{"compound": "iron palladium (FePd)", "space_group": "#166", "system": "(11-20)-oriented surface, slab thickness = 6.7 Å", "method": "GGA-PBEsol", "work function [eV]": 4.52}
{"compound": "boron nitride (BN)", "space_group": "#42", "system": "2D sheet, thickness of 2 layers", "method": "rSCAN", "E_vac − E_CBM [eV]": 1.41, "experiment": "BN (cubic, F-43m): electron affinity -0.3 eV"}
{"compound": "NiAs-type platinum monobismuthide (10-10) surface", "system": "slab thickness = 11.3 Å", "method": "GGA-PBEsol", "surface formation energy [J/m²]": 0.73}
{"compound": "AlGaN2 (10-10) surface", "space_group": "#166", "system": "slab thickness = 5.1 Å", "method": "GGA-PBE", "mean nearest-neighbour (NN) spacing [angstrom]": 1.834, "separation of the film's two opposite outermost atomic planes [angstrom]": 7.018, "shortest interatomic distance [angstrom]": 1.769}
{"compound": "Zn4Sn4SbP7", "space_group": "#1", "method": "MACE-MPA-0+D3(BJ) (machine-learned potential)", "V/N [Å^3/atom]": 23.5}
{"compound": "Ni2GeSi (001) surface", "space_group": "#11", "system": "slab thickness = 17.0 Å", "method": "r²SCAN", "electronic density of states near the Fermi level (within about 0.2 eV) [states/eV per atom]": 0.323}
{"compound": "breithauptite (nickel antimonide)", "space_group": "#194", "system": "(11-20)-oriented surface, slab thickness = 5.9 Å", "method": "DFT-LDA", "work function [eV]": 4.74}
{"compound": "thorium hexaboride (ThB6)", "space_group": "#221", "system": "V_{B}^0, 28-atom supercell", "method": "r²SCAN", "electronic density of states near the Fermi level (within about 0.4 eV) [states/eV per atom]": 0.170}
{"compound": "Cr2CO (11-20) surface", "space_group": "#187", "system": "slab thickness = 4.1 Å", "method": "GGA-PBE", "remark": "doubtful", "surface formation energy [J/m²]": 2.08}
{"compound": "V3As2Se3", "space_group": "#189", "system": "Si_{As}, on 1 of 6 sublattice sites", "method": "MACE-MPA-0 (machine-learned potential)", "remark": "not the ground state; doubtful: it relaxed to a cell whose proportions differ from the given one's by over 8%", "ΔE_sub [eV]": 0.00}
{"compound": "Ba3SrCa2Mo2O12", "space_group": "P-4m2", "method": "GGA-PBE", "heat of formation [eV/atom]": -2.70}
{"compound": "HfTiN2 (001) surface", "space_group": "#59", "system": "slab thickness = 12.5 Å", "method": "GGA-PBE", "electronic density of states near the Fermi level (within about 0.2 eV) [states/eV per atom]": 0.525}
{"compound": "Ni2PAs", "space_group": "P-6m2", "system": "(11-20) surface, 7.0 Å film", "method": "GGA-PBEsol", "calculated band gap [eV]": 0.00}
{"compound": "HfSi", "space_group": "P63/mmc", "system": "(10-10) surface, 13.0 Å film", "method": "GGA-PBE", "remark": "doubtful", "electronic density of states near the Fermi level (within about 0.2 eV) [states/eV per atom]": 0.266}
{"compound": "TaMoS2Te2", "space_group": "#187", "system": "W_{Mo}, on 1 of 4 sublattice sites", "method": "PBE+D3(BJ)", "electronic density of states near the Fermi level (within about 0.4 eV) [states/eV per atom]": 0.510}
{"compound": "zirconium dioxide (ZrO2)", "system": "slab cut parallel to the (100) plane, thickness t ≈ 10 Å", "method": "HSE06@PBE", "E_vac − E_CBM [eV]": 3.08}
{"compound": "TiNbN2 (11-20) surface", "space_group": "#156", "system": "slab thickness = 6.4 Å", "method": "GGA-PBEsol", "electronic density of states near the Fermi level (within about 0.2 eV) [states/eV per atom]": 0.597}
{"compound": "silver chromium disulfide (AgCrS2)", "space_group": "#160", "method": "SevenNet-0 (machine-learned potential)", "heat of formation [eV/atom]": -0.49}
{"compound": "Ta5NbSb2", "space_group": "#115", "method": "GGA-PBE", "electronic density of states near the Fermi level (within about 0.4 eV) [states/eV per atom]": 0.493, "mixing energy relative to Nb3Sb and Ta3Sb in the Pm-3n structure [meV atom⁻¹]": -0.070}
{"compound": "InGa2Al2N5", "space_group": "#8", "system": "V_{Ga}^0 (site 2 of 2), 30 atoms per supercell, pure elements as reference", "method": "GGA-PBE", "remark": "doubtful: it includes the strain energy of another functional's geometry", "E_f [eV]": 6.78}
{"compound": "PdTeSe", "space_group": "P3m1", "system": "(11-20) surface, 4.0 Å film", "method": "GGA-PBE", "E_vac − E_CBM [eV]": 4.06}
{"compound": "PbFCl-type BaFCl", "method": "GGA-PBE", "Voigt–Reuss–Hill shear modulus [GPa]": 18.02, "E_VRH [GPa]": 47.14, "elastic tensor component C11 [GPa]": 67.86, "elastic tensor component C12 [GPa]": 22.57, "elastic tensor component C13 [GPa]": 32.30, "elastic tensor component C33 [GPa]": 57.80, "experiment": "C11 71.9 GPa (sound velocities), C12 28.2 GPa (sound velocities), C13 31.9 GPa (sound velocities), C33 65.6 GPa (sound velocities)"}
{"compound": "Hf2TaNbSe8", "system": "sheet", "method": "GGA-PBE", "heat of formation [eV/atom]": -1.04}
{"compound": "spinel tin(IV) nitride", "space_group": "#227", "system": "V_{N}^0, 28-atom supercell", "method": "GGA-PBE", "remark": "doubtful", "net spin magnetisation per cell [μ_B]": 0.333, "highest spin magnetic moment among all atomic sites [μ_B]": 0.031}
{"compound": "Pt4Se4Te3S", "space_group": "#156", "method": "PBE+D3(BJ)", "electronic density of states near the Fermi level (within about 0.4 eV) [states/eV per atom]": 0.312, "mixing energy relative to PtSeTe and PtSeS in the P3m1 structure [meV atom⁻¹]": 14.66}
{"compound": "Mg2In3AlO8", "space_group": "#166", "system": "In_{Mg}^0, 28-atom supercell", "method": "GGA-PBEsol", "avg. 1NN radial relaxation around the defect (+ outward, − inward) [angstrom]": 0.073, "largest atomic shift in the host crystal [angstrom]": 0.081}
{"compound": "HfVS4", "space_group": "P2/m", "method": "r²SCAN+rVV10", "magnetic moment [μB per atom]": 0.17}
{"compound": "CrMoCN (11-20) surface", "space_group": "#156", "system": "slab thickness = 4.2 Å", "method": "vdW-DF-cx", "remark": "doubtful", "calculated band gap [eV]": 0.00}
{"compound": "Bi4Te3S3", "system": "2D sheet", "method": "GGA-PBE", "mean nearest-neighbour (NN) spacing [angstrom]": 2.873, "thickness t measured between outermost atomic centres [angstrom]": 7.841, "lattice parameter a [angstrom]": 4.224, "unit-cell parameter b [angstrom]": 7.254, "average distance d_avg from Te to the 3 nearest atoms [angstrom]": 3.097, "average distance d_avg from S to the 3 nearest atoms [angstrom]": 2.861}
{"compound": "magnesium orthostannate (Mg2SnO4)", "space_group": "#55", "system": "(100)-oriented surface, slab thickness = 7.8 Å", "method": "revTPSS", "ionization energy [eV]": 6.52}
{"compound": "RbLaO2", "space_group": "R-3m", "method": "PET-OMat-S (machine-learned potential)", "V/N [Å^3/atom]": 20.2, "experiment": "volume 19.82 Å³/atom (diffraction)"}
{"compound": "WMoO6", "space_group": "#99", "system": "Nb_{Mo}, on 1 of 4 sublattice sites", "method": "GGA-PBE", "ΔE_sub [eV]": -0.82}